Computed values

formula	symmetry	system	theory	remark	result	experiment
CrB	Cmcm	-	r2SCAN	-	spin magnetic moment of Cr 0.59 μ_B	-
α-BeCl2	Ibam	-	BLYP	it relaxed far from the starting structure	cell volume per atom 75.7 A^3/atom	volume = 22.58 Å³/atom (diffraction)
Ba3Bi2TeO9	P-3c1	-	r2SCANh	-	cell volume per atom 16.4 A^3/atom	volume = 16.41 Å³/atom (diffraction)
cubic Laves phase LuIr2	-	-	r2SCAN+D3	-	cell volume per atom 17.1 A^3/atom	volume = 17.25 Å³/atom (diffraction)
orthorhombic BeSiN2	Pna21	-	optB86b-vdW	-	cell volume per atom 8.4 A^3/atom	volume = 8.36 Å³/atom (diffraction)
Tl2CeP2S7	P21/c	on the r2SCAN+rVV10 structure	r2SCANh	-	calculated band-gap energy 2.69 eV	-
C14 ScMn2	-	-	revTPSS	-	heat of formation -0.12 eV per atom	-
YMnO3	P63cm	-	HSE06+D3	-	calculated band-gap energy 2.68 eV	optical gap = 1.28 eV (hexagonal, single crystal, 298 K, absorption edge)
Cs3Sb2I9	P-3m1	on the r2SCAN+rVV10 structure	HISS	-	calculated smallest direct gap 2.01 eV	-
A15 Ti3Ir	Pm-3n	-	revPBE+D3	-	heat of formation -0.60 eV per atom	-
X2-Y2SiO5	C2/c	-	B3LYP	-	lattice parameter a 14.482 angstrom; b-axis lattice constant 6.823 angstrom; cell length c 10.559 angstrom; interaxial angle β 122.00 °	a = 14.406, b = 6.728, c = 10.421 Å (diffraction, on the paper's own axes)
B1 MgS	-	-	LAK	-	lattice parameter a 5.208 angstrom	a = 5.19 Å (cF8)
La3Si2	P4/mbm	-	rVV10	-	lattice parameter a 7.977 angstrom; cell length c 4.474 angstrom	a = 7.87, c = 4.5 Å
eta-TiNi3	-	-	RPBE	-	bulk elastic modulus 177 GPa	-
Pb2Nb2O3(SeO3)4	C2/c	on the r2SCAN structure	r2SCAN with independent particles and HSE06's gap, where absorption reaches 1 per μm	-	calculated optical bandgap 3.90 eV	Pb2Nb2O3(SeO3)4 (monoclinic): band gap = 3.15 eV
tetragonal CsPb2Br5	I4/mcm	on the r2SCAN+rVV10 structure	G₀W₀@r2SCAN	-	calculated band-gap energy 4.85 eV	optical gap = 3.26 eV (tetragonal, powder, UV-visible absorption spectroscopy)
Ba5(BO3)3F	Pnma	-	r2SCAN+D4	-	lattice parameter a 7.600 angstrom; b-axis lattice constant 14.773 angstrom; cell length c 10.286 angstrom	a = 7.608, b = 14.83, c = 10.287 Å (orthorhombic, Sr5(BO3)3F type, Pnma setting, X-ray diffraction, on the paper's own axes)
beta-GeS2	P21/c	-	PBE0	it relaxed far from the starting structure	calculated smallest direct gap 4.26 eV	-
zincblende GaSb	-	on the r2SCAN+rVV10 structure	G₀W₀@r2SCAN, plus r2SCAN's shift by spin-orbit coupling	-	calculated band-gap energy 0.70 eV	band gap = 0.75 eV (zincblende, 300 K)
V5Ge3	I4/mcm	-	optB86b-vdW	-	spin magnetic moment of V 0.00 μ_B	-
Ag3PO4	P-43n	-	revPBE+D3	-	lattice parameter a 6.038 angstrom	a = 6 Å (cubic, H2_1 type)
perovskite KCuF3	I4/mcm	-	HSE06	-	calculated smallest direct gap 4.61 eV	-
tetragonal BaWO4	-	-	HSE06	the highest polar mode's	TO(Γ) frequency 821 cm-1	-
K3GdF6	P21/c	-	RPBE	the highest of several in any direction	ω_LO(Γ) 391 cm-1	-
zincblende CdTe	F-43m	on the r2SCAN+rVV10 structure	r2SCAN+rVV10 with independent particles and HSE06's gap	at long wavelengths	index of refraction 2.68; birefringence 0.000	refractive index = 2.74 (single crystal, average index)
Nb3Se5Cl7	P21/m	-	revPBE	it relaxed far from the starting structure	cell volume per atom 45.3 A^3/atom	volume = 24.81 Å³/atom (diffraction)
Na2CdGe2S6	Cc	-	PBE	-	lattice parameter a 7.475 angstrom; b-axis lattice constant 12.820 angstrom; cell length c 11.804 angstrom; interaxial angle β 99.15 °	-
gurimite (Ba3V2O8)	-	on the r2SCAN structure	r2SCANh	-	calculated band-gap energy 5.08 eV	band gap = 3.57 eV (powder, UV-vis diffuse reflectance)
alpha-SnO	P4/nmm	-	AM05	-	lattice parameter a 3.812 angstrom; cell length c 4.850 angstrom	a = 3.804, c = 4.826 Å (tetragonal PbO (B10) type)
O'3-NaNiO2	C2/m	-	r2SCAN	-	spin magnetic moment of Ni 0.83 μ_B	ordered moment = 1 μB (monoclinic Jahn-Teller distorted layered structure, powder, for Ni, neutron diffraction)
K2Ce(PO4)2	I41/amd	-	r2SCAN+D3	-	heat of formation -2.81 eV per atom	-
IrGe	Pnma	-	rev-vdW-DF2	-	lattice parameter a 5.581 angstrom; b-axis lattice constant 3.609 angstrom; cell length c 6.284 angstrom	a = 5.605, b = 3.484, c = 6.296 Å (orthorhombic MnP-type, Pnma setting, single crystal X-ray diffraction, on the paper's own axes)